{"compound": "rhombohedral SnSr4Te5", "space_group": "R-3m, no. 166", "method": "r2SCAN", "remark": "without LO-TO splitting", "ω_max(Γ) [cm⁻¹]": 161}
{"compound": "triclinic Br5IInLaNa2", "space_group": "P1, no. 1", "method": "PBEsol", "remark": "without LO-TO splitting", "ω_max(Γ) [cm⁻¹]": 162}
{"compound": "trigonal CoNiSb4W2", "space_group": "P-3m1, no. 164", "method": "HSE06", "remark": "without LO-TO splitting", "ω_max(Γ) [cm⁻¹]": 256}
{"compound": "monoclinic Al4GeO8", "space_group": "C2/m, no. 12", "system": "[100] axis strained uniaxially by +1%", "method": "PBEsol", "remark": "without LO-TO splitting", "ω_max(Γ) [cm⁻¹]": 878}
{"compound": "orthorhombic tantalum disilicide", "space_group": "Fddd, no. 70", "method": "PBEsol", "remark": "without LO-TO splitting", "ω_max(Γ) [cm⁻¹]": 420}
{"compound": "YTiN", "space_group": "P4/nmm", "method": "MACE-MPA-0 (machine-learned potential)", "remark": "without LO-TO splitting", "ω_max(Γ) [cm⁻¹]": 483}
{"compound": "tetragonal CoMo", "space_group": "P4/mmm, no. 123", "method": "MACE-MPA-0 (machine-learned potential)", "remark": "without LO-TO splitting", "ω_max(Γ) [cm⁻¹]": 215}
{"compound": "rhombohedral AlAsGaP", "space_group": "R3m, no. 160", "method": "r2SCAN", "remark": "without LO-TO splitting", "ω_max(Γ) [cm⁻¹]": 428}
{"compound": "ZnSnCl6", "space_group": "R-3", "system": "on the lattice of CdSnCl6", "method": "HSE06", "remark": "without LO-TO splitting", "ω_max(Γ) [cm⁻¹]": 304}
{"compound": "tetragonal Hf3Te2", "space_group": "I4/mmm, no. 139", "system": "under biaxial strain of +1.5% in the (001) plane", "method": "vdW-DF-C09", "remark": "without LO-TO splitting", "ω_max(Γ) [cm⁻¹]": 175}
{"compound": "monoclinic molybdenum diarsenide", "space_group": "C2/m, no. 12", "system": "+4.5% axial strain along [001] at fixed cross-section", "method": "MACE-MPA-0 (machine-learned potential)", "remark": "without LO-TO splitting", "ω_max(Γ) [cm⁻¹]": 235}
{"compound": "HfMoTiN3", "space_group": "P-3m1", "method": "PBEsol", "remark": "without LO-TO splitting", "ω_max(Γ) [cm⁻¹]": 577}
{"compound": "Sb4Te4SeS", "space_group": "P2/m", "method": "r2SCAN+D3(BJ)", "remark": "without LO-TO splitting", "ω_max(Γ) [cm⁻¹]": 188}
{"compound": "orthorhombic CoCu5", "space_group": "Cmmm, no. 65", "method": "PET-OMat-S (machine-learned potential)", "remark": "without LO-TO splitting", "ω_max(Γ) [cm⁻¹]": 255}
{"compound": "tetragonal O4SiW", "space_group": "I41md, no. 109", "method": "r2SCAN", "remark": "without LO-TO splitting", "ω_max(Γ) [cm⁻¹]": 933}
{"compound": "tetragonal Al2Ir2NiPt", "space_group": "P4mm, no. 99", "method": "BEEF-vdW", "remark": "without LO-TO splitting", "ω_max(Γ) [cm⁻¹]": 375}
{"compound": "rhombohedral Cd4SnTe5", "space_group": "R-3m, no. 166", "method": "r2SCAN", "remark": "without LO-TO splitting", "ω_max(Γ) [cm⁻¹]": 144}
{"compound": "tetragonal AuCu2Se4V", "space_group": "P-42m, no. 111", "method": "PBEsol", "remark": "without LO-TO splitting", "ω_max(Γ) [cm⁻¹]": 329}
{"compound": "wurtzite CdS", "space_group": "P63mc", "system": "-2.25% uniaxial strain along [1-100]", "method": "PBEsol", "remark": "without LO-TO splitting", "ω_max(Γ) [cm⁻¹]": 300, "experimental value": "CdS (F-43m): highest zone-centre phonon = 246 cm⁻¹ (film, 4.1 nm, 100 K, in situ resonant Raman)"}
{"compound": "NiAs-type magnesium telluride", "space_group": "P63/mmc, no. 194", "system": "[1-100], [11-20] shear strain component = +1.5%", "method": "r2SCAN", "remark": "without LO-TO splitting", "ω_max(Γ) [cm⁻¹]": 308}
{"compound": "trigonal Ga5InP3Sb3", "space_group": "P3m1, no. 156", "method": "r2SCAN", "remark": "without LO-TO splitting", "ω_max(Γ) [cm⁻¹]": 354}
{"compound": "hexagonal titanium arsenide", "space_group": "P-6m2, no. 187", "system": "under biaxial strain of -3% in the (0001) plane", "method": "HSE06", "remark": "without LO-TO splitting", "ω_max(Γ) [cm⁻¹]": 272}
{"compound": "rhombohedral Al2Ga5P3Sb4", "space_group": "R3m, no. 160", "system": "under an applied pressure of 6 GPa", "method": "PBEsol", "remark": "without LO-TO splitting", "ω_max(Γ) [cm⁻¹]": 471}
{"compound": "orthorhombic Au2CuTa4", "space_group": "Cmmm, no. 65", "system": "lattice parameters set to Ta4CuNi2 values", "method": "PET-OMat-S (machine-learned potential)", "remark": "without LO-TO splitting", "ω_max(Γ) [cm⁻¹]": 380}
{"compound": "In6AlAs6Sb", "space_group": "R3m", "method": "r2SCAN", "remark": "without LO-TO splitting", "ω_max(Γ) [cm⁻¹]": 355}
{"compound": "trigonal CaO6TeZr", "space_group": "P312, no. 149", "method": "r2SCAN", "remark": "without LO-TO splitting", "ω_max(Γ) [cm⁻¹]": 686}
{"compound": "γ-silicon nitride", "space_group": "Fd-3m, no. 227", "system": "[001], [110] shear strain component = +1.8%", "method": "r2SCAN", "remark": "without LO-TO splitting", "ω_max(Γ) [cm⁻¹]": 982, "experimental value": "unstrained Si3N4 (P63/m): highest zone-centre phonon = 1047 cm⁻¹ (Raman)"}
{"compound": "tetragonal BeHg4Se5", "space_group": "I-4, no. 82", "method": "HSE06", "remark": "without LO-TO splitting", "ω_max(Γ) [cm⁻¹]": 442}
{"compound": "Sn7C", "space_group": "Pmm2", "method": "LDA", "remark": "without LO-TO splitting", "ω_max(Γ) [cm⁻¹]": 509}
{"compound": "orthorhombic Cu6S4Se4SnW", "space_group": "Imm2, no. 44", "method": "r2SCAN", "remark": "without LO-TO splitting", "ω_max(Γ) [cm⁻¹]": 426}
{"compound": "Cd4SnGeO8", "space_group": "C2/m", "system": "+1% biaxial strain in the (010) plane", "method": "PBEsol", "remark": "without LO-TO splitting", "ω_max(Γ) [cm⁻¹]": 606}
{"compound": "rhombohedral Ga4HgP4Se", "space_group": "R3m, no. 160", "method": "r2SCAN", "remark": "without LO-TO splitting", "ω_max(Γ) [cm⁻¹]": 378}